Cd4SSeTe2 (Pm), neutral Te vacancy (site 1 of 2), 32-atom cell by HSE06@PBE => theoretical widest gap near the Fermi level 1.335 eV, theoretical gap between filled and empty levels 1.335 eV
rhombohedral S8Sn3Zr (No. 166), Se_{S} (next to 3 Sn), substituted fraction x = 1/16 by HSE06@PBE => theoretical widest gap near the Fermi level 1.396 eV, theoretical gap between filled and empty levels 1.396 eV
trigonal Ga4SeTe3 (No. 156) by HSE06@PBE => theoretical widest gap near the Fermi level 0.885 eV, theoretical gap between filled and empty levels 0.885 eV
Sb2SeTe2, two-dimensional (2D) nanosheet by HSEsol => theoretical widest gap near the Fermi level 0.982 eV, theoretical gap between filled and empty levels 0.982 eV
SiGe (Pm), neutral H interstitial, 32-atom cell by PBEsol => theoretical widest gap near the Fermi level 0.203 eV, theoretical gap between filled and empty levels 0.000 eV [expt.: Si0.5Ge0.5 (alloy, amorphous): optical gap 1.43 eV (film, hydrogenated a-Si,Ge:H, about 50 at.% Ge, magnetron sputtered, Tauc plot)]
orthorhombic MoS8W3 (No. 25) by HSE06 => theoretical widest gap near the Fermi level 1.405 eV, theoretical gap between filled and empty levels 1.405 eV [expt.: Mo0.25W0.75S2 (alloy, P63/mmc): optical gap 1.9 eV (1 layer, reflectance contrast at room temperature)]
rhombohedral Ge9Si (No. 160) by r²SCAN+D3(BJ) => theoretical widest gap near the Fermi level 0.603 eV, theoretical gap between filled and empty levels 0.603 eV
monoclinic GeSi2 (No. 8), neutral Si_{Ge} (site 3 of 4), 36-atom supercell by HSE06@PBE => theoretical widest gap near the Fermi level 0.954 eV, theoretical gap between filled and empty levels 0.954 eV
trigonal FeH8Mg2Sr (No. 164), neutral Va_{H} (next to 1 Fe), 36-atom supercell by HSE06 => theoretical widest gap near the Fermi level 2.259 eV, theoretical gap between filled and empty levels 2.259 eV, net spin moment of the cell 1 μB, largest spin moment on one atom 0.650 μB
orthorhombic AgNa3S2 (No. 72), neutral Ag_{Na} (site 1 of 2), 24-atom supercell by HSE06 => theoretical widest gap near the Fermi level 2.973 eV, theoretical gap between filled and empty levels 2.973 eV
AlAs, Cd_{Al}, substituted fraction x = 1/27 by PBE => theoretical widest gap near the Fermi level 1.367 eV, theoretical gap between filled and empty levels 0.000 eV [expt.: undoped AlAs (F-43m): band gap 2.16 eV]
monoclinic K2PtS2 (No. 12), Ga_{Pt}, substituted fraction x = 1/7 by PBE => theoretical widest gap near the Fermi level 1.343 eV, theoretical gap between filled and empty levels 0.000 eV
tetragonal HfO8SiZr2 (No. 82) by PBE0@PBE => theoretical widest gap near the Fermi level 6.881 eV, theoretical gap between filled and empty levels 6.881 eV
monoclinic Mo4S3Se2Te3 (No. 8) by PBE+D3(BJ) => theoretical widest gap near the Fermi level 0.615 eV, theoretical gap between filled and empty levels 0.615 eV
tetragonal Cd2SSe (No. 115), (001) biaxial strain, ε_∥ = +1.5% by HSE06@PBE => theoretical widest gap near the Fermi level 1.591 eV, theoretical gap between filled and empty levels 1.591 eV
trigonal S3SeW2 (No. 156) by HSE03 => theoretical widest gap near the Fermi level 1.236 eV, theoretical gap between filled and empty levels 1.236 eV
SnSi2O6 (C2), V substituting for Sn, 1 in 4 by HSE03 (remark: doubtful) => theoretical widest gap near the Fermi level 2.623 eV
orthorhombic HfO4V (No. 31), neutral Hf_{V}, 24-atom supercell by PBE => theoretical widest gap near the Fermi level 1.068 eV, theoretical gap between filled and empty levels 0.130 eV
tetragonal Al2InN4Sc (No. 82), Pb_{In}, (001)-oriented, in-plane biaxial strain of -1%, 1 of 4 sites doped by PBEsol => theoretical widest gap near the Fermi level 1.541 eV, theoretical gap between filled and empty levels 0.000 eV
rhombohedral MgO2Zn (No. 166), biaxially strained by -1.6% in the (0001) plane ({111} in cubic notation) by HSEsol => theoretical widest gap near the Fermi level 4.181 eV, theoretical gap between filled and empty levels 4.181 eV [expt.: MgO2Zn (alloy, P63mc): band gap 4.5 eV (film)]
AlSb by HSE06@PBE => theoretical widest gap near the Fermi level 1.760 eV, theoretical gap between filled and empty levels 1.760 eV [expt.: band gap 1.63 eV (300 K)]
Ge5SiN8 (Pm), Al substituting for Ge (site 3 of 5), 20% Al by vdW-DF-cx => theoretical widest gap near the Fermi level 2.318 eV, theoretical gap between filled and empty levels 0.000 eV
tetragonal HfO8TiZr2 (No. 82), neutral Zr_{i}, 24-atom supercell by r²SCAN => theoretical widest gap near the Fermi level 2.435 eV, theoretical gap between filled and empty levels 0.243 eV
rhombohedral Ge3N8Zr3 (No. 146) by HSE06@PBE => theoretical widest gap near the Fermi level 3.413 eV, theoretical gap between filled and empty levels 3.413 eV